{"formula": "GeSi₃O₈", "sg": "Cmmm", "xc": "GW (G0W0 from PBE)", "computed lowest direct band-gap energy E_dir [eV]": 6.632}
{"formula": "TiGe₃O₈", "sg": "Immm", "case": "lattice parameters set to TiSi₃O₈ values", "xc": "DFT-PBEsol", "remark": "doubtful", "CBM effective mass [m_e]": 1.37}
{"formula": "FePdPt2", "sg": "Pmmm", "case": "+1.5% shear strain between [010] and [100]", "xc": "DFT-PBEsol", "average distance from each atom to its closest neighbor [Å]": 2.688, "minimum first-shell distance around Pt [Å]": 2.688, "maximum first-shell bond length around platinum [Å]": 2.728}
{"formula": "chalcopyrite MgSiN2", "sg": "I-42d", "case": "+1% uniaxial strain along [110]", "xc": "PET-OMAD-S+D3(BJ) (machine-learned potential)", "E_strain [meV/atom]": 0.554, "uniaxial stress (+ tensile, − compressive) [GPa]": 1.661}
{"formula": "HfSiO4", "sg": "F-43m", "xc": "B3LYP", "computed lowest direct band-gap energy E_dir [eV]": 6.578}
{"formula": "ZnSiN₂ (zinc silicon nitride)", "sg": "R3m", "case": "5 GPa", "xc": "DFT (LDA)", "computed energy band gap [eV]": 0.96}
{"formula": "MoP₂ (molybdenum diphosphide)", "sg": "P6₃/mmc", "xc": "DFT-PBEsol", "computed energy band gap [eV]": 0.00, "experimental value": "MoP2 (orthorhombic Cmc21): band gap 0 eV (metallic, no gap)"}
{"formula": "Si₂GeSn", "sg": "P3m1", "case": "(112̄0) biaxial strain, ε = +1.6%", "xc": "DFT-r2SCAN", "density of states within about 0.2 eV of the Fermi energy [states/eV per atom]": 0.178, "E_strain [meV/atom]": 4.698, "average in-plane stress (tensile positive) [GPa]": 2.105}
{"formula": "LaCu₂Ge₂", "sg": "I4/mmm", "xc": "DFT-PBEsol", "average volume per atom [Å^3/atom]": 17.6}
{"formula": "RhCuAl₂", "sg": "P4mm", "xc": "DFT-r2SCAN", "density of states within about 0.2 eV of the Fermi energy [states/eV per atom]": 0.388, "average Fermi velocity [10⁵ m/s]": 5.135}
{"formula": "AuGaSeTe", "sg": "P-6m2", "case": "at 1 GPa", "xc": "PBE+D3", "density of states within about 0.2 eV of the Fermi energy [states/eV per atom]": 0.401}
{"formula": "InAl2As3", "sg": "Imm2", "xc": "DFT-PBEsol", "D_calc [g/cc]": 4.444, "average distance from each atom to its closest neighbor [Å]": 2.481, "lattice parameter along the a axis [Å]": 4.110, "b-axis lattice constant [Å]": 12.32, "c lattice constant [Å]": 5.809, "mean As-site bond distance (CN = 4) [Å]": 2.518}
{"formula": "LiInBr2I2", "sg": "P2/m", "xc": "PBE+D3(BJ)", "lattice parameter along the a axis [Å]": 6.640, "b-axis lattice constant [Å]": 4.086, "c lattice constant [Å]": 6.857, "D_calc [g/cc]": 4.814, "average distance from each atom to its closest neighbor [Å]": 2.769, "conventional-cell β [deg]": 97.03}
{"formula": "Nb₃CrN₄", "sg": "Imm2", "case": "12 GPa", "xc": "optB86b-vdW", "N(EF) [states/eV per atom]": 0.352}
{"formula": "tetragonal silicon(IV) sulfide", "case": "(001) biaxial strain, ε = +1.6%", "xc": "PET-OMAD-S (machine-learned potential)", "E_strain [meV/atom]": 0.736, "average in-plane stress (tensile positive) [GPa]": 0.227}
{"formula": "KCoO₂", "sg": "Cmme", "case": "biaxially strained by +2% in the (110) plane, cell otherwise fixed", "xc": "DFT-PBEsol", "CBM effective mass [m_e]": 2.90}